Calculated properties

WSSe [R3m], at 4 GPa
functional: GFN1-xTB (tight binding)
calculated band gap: 1.11 eV
measured: WSSe (R3m): optical gap = 1.84 eV (film, 1 layer, photoluminescence band centre)